Simulation summary

Task: estimate the SevenNet-l3i5 (machine-learned potential) result for TaNbN2 in Imm2.
Answer: volume 11.0 Å³ per atom

In experiments on RbF (Fm-3m), the volume is 22.43 Å³/atom (diffraction).
Q: What does DFT-r2SCAN give for RbF in Pm-3m?
A: The volume is 19.3 Å³ per atom.

Q: What does DFT-PBEsol give for PbCdSSe in P4/mmm?
A: The volume is 23.9 Å³ per atom.

Task: estimate the DFT-PBE result for Pt2PdNiGe4 in Pm (under an applied pressure of 3 GPa).
Answer: volume 15.7 Å³ per atom

Task: estimate the DFT (LDA) result for In2AlAsSb2 in Imm2 (-3% biaxial strain in the (001) plane).
Answer: volume 28.8 Å³ per atom

Q: What does DFT-PBEsol give for Sn2ScTaO6 in Fm-3m?
A: The volume is 13.2 Å³ per atom.

As measured, unstrained CaTiO3 (I4/mcm) has a volume of 11.76 Å³/atom (298 K, diffraction).
Q: What does DFT-PBEsol give for tetragonal calcium titanium oxide perovskite (under biaxial strain of +2.4% in the (001) plane)?
A: The volume is 11.4 Å³ per atom.

When Al (Fm-3m) is measured, the volume is 16.41 Å³/atom (diffraction).
Task: estimate the EAM (force field) result for α-aluminum.
Answer: volume 16.6 Å³ per atom

Task: estimate the DFT-PBE result for Ti3VC2N2 in R-3m (under uniaxial strain of +1.6% in the [0001] direction).
Answer: volume 9.7 Å³ per atom

Task: estimate the WC result for SnMoO4F2 in Pmmm (under an applied pressure of 4 GPa).
Answer: volume 15.0 Å³ per atom

As measured, SnO (P4/nmm) has a volume of 18.13 Å³/atom (296 K, diffraction).
Task: estimate the rev-vdW-DF2 result for stannous oxide (SnO) in Pmn2_1.
Answer: volume 19.0 Å³ per atom

Measurements on unstrained GaP (F-43m) find a volume of 20.24 Å³/atom (diffraction).
Task: estimate the PBEsol+D3(BJ) result for zinc-blende GaP in F-43m (-3% biaxial strain in the (001) plane).
Answer: volume 19.5 Å³ per atom

Task: estimate the optB88-vdW result for Sr2TiSnO6 in P4/mmm.
Answer: volume 13.1 Å³ per atom

Task: estimate the GFN1-xTB (tight binding) result for Si2GeSn in P-4m2 (under biaxial strain of +1.5% in the (001) plane).
Answer: volume 25.2 Å³ per atom

Task: estimate the PET-OMat-S (machine-learned potential) result for FeNiO3 in R-3.
Answer: volume 10.2 Å³ per atom

Q: What does MACE-MPA-0 (machine-learned potential) give for CuPt-ordered GaAlAs2 in R3m (under an applied pressure of 1 GPa)?
A: The volume is 23.2 Å³ per atom.

Q: What does DFT (LDA) give for CsBi2 in Fd-3m?
A: The volume is 36.7 Å³ per atom.

Q: What does DFT (LDA) give for WMoCSi in Pmm2 (under biaxial strain of -0.5% in the (100) plane)?
A: The volume is 12.4 Å³ per atom.

Task: estimate the DFT-PBEsol result for Ti2SiGe3 in C222 (under biaxial strain of -2% in the (001) plane).
Answer: volume 14.6 Å³ per atom

Task: estimate the SevenNet-l3i5 (machine-learned potential) result for Ni4AuCuSn2 in Amm2 (under uniaxial strain of +0.5% in the [100] direction).
Answer: volume 14.2 Å³ per atom

Task: estimate the DFT-PBE result for Pb2AsTaO6 in Fm-3m.
Answer: volume 14.1 Å³ per atom

Q: What does DFT-r2SCAN give for Ga5AlP6 in C222 (under biaxial strain of -2.4% in the (001) plane)?
A: The volume is 19.7 Å³ per atom.

As measured, unstrained Si (Fd-3m) has a volume of 20.02 Å³/atom (diffraction).
Task: estimate the GFN1-xTB (tight binding) result for open-framework silicon (Si24) (under biaxial strain of -3% in the (100) plane).
Answer: volume 22.9 Å³ per atom

Task: estimate the DFT-PBEsol result for Ce2Ru3Pt3B4 in P6/mmm (+1.5% uniaxial strain along [0001]).
Answer: volume 13.5 Å³ per atom

Q: What does r2SCAN+rVV10 give for zinc blende SiGe in F-43m?
A: The volume is 21.2 Å³ per atom.

Q: What does rev-vdW-DF2 give for GeGa2Sb2Te7 in P3m1?
A: The volume is 29.3 Å³ per atom.

Measurements on VFe (Pm-3m) find a volume of 12.32 Å³/atom (diffraction).
Task: estimate the DFT-PBEsol result for B2 VFe.
Answer: volume 11.5 Å³ per atom

Q: What does DFT-PBE give for ZrAl2Ge in Pmm2?
A: The volume is 18.2 Å³ per atom.

Task: estimate the GFN1-xTB (tight binding) result for InGa5P3As3 in P3m1 (at 1.5 GPa).
Answer: volume 23.0 Å³ per atom

Q: What does GFN1-xTB (tight binding) give for PbSi11 in P3m1?
A: The volume is 23.4 Å³ per atom.

Task: estimate the DFT-PBEsol result for Pb2HgSn2Te5 in P4mm (+2% biaxial strain in the (001) plane).
Answer: volume 31.6 Å³ per atom

Task: estimate the vdW-DF-cx result for CaInNH2 in P-6m2 (under an applied pressure of 2 GPa).
Answer: volume 17.8 Å³ per atom